{"formula": "full-Heusler Co2FeAl", "case": "uniaxial ε_[001] = +1.5%, ε_⊥ = 0", "xc": "vdW-DF-cx", "remark": "doubtful", "DOS near E_F (about ±0.2 eV) [states/eV per atom]": 0.276, "spin polarisation near the Fermi level [%]": 61.42}
{"formula": "ordered Na0.5Li0.5O", "sg": "P6_3/mmc", "xc": "DFT (r2SCAN)", "cell volume per atom [Å3/atom]": 10}
{"formula": "TaHf7Si8", "sg": "Pmmm", "xc": "DFT-PBEsol", "DOS near E_F (about ±0.4 eV) [states/eV per atom]": 0.498}
{"formula": "NiSi2", "sg": "Fm-3m", "xc": "DFT-PBEsol", "bulk modulus K [GPa]": 159}
{"formula": "LiCu4BiO4", "sg": "C2", "case": "-1.5% biaxial strain parallel to (001), zero out-of-plane strain", "xc": "DFT-PBEsol", "m_e* [m_e]": 0.96}
{"formula": "In4BAlAs5P", "sg": "Cm", "xc": "PET-OMat-S (machine-learned potential)", "Voigt–Reuss–Hill shear modulus [GPa]": 30.71, "polycrystalline Young's modulus (Hill) [GPa]": 78.39, "Poisson's ratio ν_H in the Hill approximation": 0.276, "Vickers hardness (empirical model) [GPa]": 4.638, "longitudinal sound velocity v_l (polycrystalline) [km/s]": 4.461, "S-wave velocity of the polycrystalline material [km/s]": 2.481}
{"formula": "antifluorite rubidium selenide", "case": "+1.6% equibiaxial strain in (110)", "xc": "GW (G₀W₀@PBE)", "calculated bandgap energy [eV]": 3.2}
{"formula": "Co6Pd", "sg": "C2/m", "xc": "DFT-PBEsol", "lattice parameter a [Å]": 7.910, "lattice parameter b [Å]": 3.533, "c-axis lattice parameter [Å]": 5.591, "density [g/cm3]": 9.873, "average nearest-neighbor distance ⟨d_NN⟩ [Å]": 2.416, "lattice parameter β (conventional cell) [deg]": 97.99}
{"formula": "gadolinium aluminate (GdAlO3)", "sg": "R-3c", "case": "uniaxial ε_[1-100] = +3%, ε_⊥ = 0", "xc": "DFT-PBE", "highest spin moment of any atom [μ_B]": 6.780, "expt.": "unstrained GdAlO3 (Pnma): ordered moment = 6.1 μB (for Gd, below 0.83 of the Néel temperature, neutron diffraction)"}
{"formula": "Lu3NiGa5", "sg": "P-62m", "case": "uniaxial [0001] strain of +0.5%", "xc": "DFT-PBEsol", "DOS near E_F (about ±0.2 eV) [states/eV per atom]": 0.268}
{"formula": "V2CrTa3C6", "sg": "C2/m", "xc": "PET-OMat-S (machine-learned potential)", "bulk modulus K [GPa]": 262}
{"formula": "ordered In0.4Al0.6P0.4As0.6", "sg": "R3m", "case": "at 2 GPa", "xc": "MACE-MPA-0+D3(BJ) (machine-learned potential)", "remark": "without LO-TO splitting", "highest Γ-point phonon frequency [cm^-1]": 432}
{"formula": "Ag4In2SnSb", "sg": "Pmm2", "case": "at 4.5 GPa", "xc": "DFT-PBE", "cell volume per atom [Å3/atom]": 21}
{"formula": "RuIn3", "sg": "P4_2/mnm", "case": "uniaxial [110] strain of -1.5%", "xc": "SevenNet-l3i5 (machine-learned potential)", "strain energy [meV per atom]": 1.466, "stress along the uniaxial loading direction (positive for tension) [GPa]": -1.359}
{"formula": "ordered Ga1.5Al0.5O3", "sg": "Cm", "case": "at 6 GPa", "xc": "SevenNet-l3i5 (machine-learned potential)", "cell volume per atom [Å3/atom]": 10}
{"formula": "V2NbMoO8", "sg": "Cmmm", "xc": "PET-OMat-S (machine-learned potential)", "remark": "doubtful: it relaxed to a cell whose proportions differ from the given one's by over 8%", "min. optical phonon freq. at Γ (imag. as negative) [cm^-1]": -672.3}
{"formula": "Ca4BiAs", "sg": "I4mm", "xc": "DFT (r2SCAN)", "cell volume per atom [Å3/atom]": 30}
{"formula": "TiTaC2", "sg": "R3m", "case": "+2% equibiaxial strain in (0001)", "xc": "DFT-PBE", "lattice parameter a [Å]": 3.454, "c-axis lattice parameter [Å]": 16.23, "density [g/cm3]": 7.513, "average nearest-neighbor distance ⟨d_NN⟩ [Å]": 2.067, "minimum first-shell distance around Ti [Å]": 2.084, "maximum distance from Ti to its first-shell neighbors [Å]": 2.085}
{"formula": "HfWTi2O8", "sg": "C222", "xc": "DFT (r2SCAN)", "total magnetic moment per atom [μB/atom]": 0.2}
{"formula": "Al6AsP2Sb3", "sg": "Cm", "xc": "rSCAN", "m_e* [m_e]": 0.16}
{"formula": "Ba2H3NO6", "sg": "P-62m", "case": "uniaxial [0001] strain of -1%", "xc": "DFT-PBEsol", "average transverse strain [%]": 0.249}
{"formula": "ordered CuAlSe1.5Te0.5", "sg": "C2", "xc": "PET-MAD-S 1.6+D3(BJ) (machine-learned potential)", "formation enthalpy [eV per atom]": -0.6}
{"formula": "Pb2SbBr", "sg": "P3m1", "case": "-0.75% equibiaxial strain in (0001)", "xc": "DFT (r2SCAN)", "hole effective mass m_h* harmonically averaged over directions [m_e]": 0.673, "strain energy [meV per atom]": 0.500, "mean biaxial stress (tension positive) [GPa]": -0.271}
{"formula": "BaCaMgTeO6", "sg": "F-43m", "case": "keeping the BaSrMgTeO6 lattice", "xc": "DFT-PBEsol", "m_e* [m_e]": 0.35}
{"formula": "Mg3CdZn2Se6", "sg": "P3m1", "xc": "DFT-PBE", "remark": "doubtful", "static dielectric constant": 9}
{"formula": "HfPtS2Se2", "sg": "P2/m", "xc": "rev-vdW-DF2", "hole effective mass m_h* harmonically averaged over directions [m_e]": 0.525}
{"formula": "HfSnO4", "sg": "Cmmm", "xc": "DFT (LDA)", "calculated direct band gap [eV]": 2.014}
{"formula": "PbSiGe2", "sg": "Pmm2", "case": "keeping the SnSiGe2 lattice", "xc": "DFT-PBE", "average nearest-neighbor distance ⟨d_NN⟩ [Å]": 2.505, "average distance from the Pb site to its 4 nearest neighbors [Å]": 2.671}
{"formula": "Na6ZnSn2", "sg": "C2/m", "case": "+3.6% biaxial strain in the (010) plane", "xc": "DFT-PBEsol", "lattice parameter a [Å]": 10.35, "lattice parameter b [Å]": 5.364, "c-axis lattice parameter [Å]": 9.571, "density [g/cm3]": 2.784, "average nearest-neighbor distance ⟨d_NN⟩ [Å]": 3.018, "minimum first-shell distance around Zn [Å]": 2.595, "expt.": "Na6ZnSn2 (C2/m): a = 10.077, b = 5.473, c = 9.316 Å (single crystal, 293 K, single-crystal X-ray diffraction, on the paper's own axes)"}
{"formula": "cobalt aluminate spinel", "case": "+3.6% equibiaxial strain in (001)", "xc": "DFT (r2SCAN)", "calculated direct band gap [eV]": 2.315, "expt.": "CoAl2O4 (Fd-3m): band gap = 3.9 eV (powder, nanostructure, diffuse reflectance)"}
{"formula": "cubic cesium antimonide", "case": "+0.8% equibiaxial strain in (110)", "xc": "PBE+D3(BJ)", "strain energy [meV per atom]": 0.489, "mean biaxial stress (tension positive) [GPa]": 0.201}
{"formula": "Li3AlH6", "sg": "R-3", "case": "+1% uniaxial strain along [0001]", "xc": "DFT-PBEsol", "average transverse strain [%]": -0.242}